{"formula": "ILi6O5P", "sg": "#216", "case": "on the lattice of Li6PO5Br", "xc": "HSE06", "computed smallest direct gap [eV]": 7.286}
{"formula": "cubic BaZrO3", "sg": "Pm-3m", "case": "+1.5% shear strain between [110] and [001]", "xc": "HSE06", "computed smallest direct gap [eV]": 4.836, "measured": "unstrained BaZrO3 (cubic perovskite, Pm-3m): smallest direct gap 4.86 eV (UV-visible transmittance)"}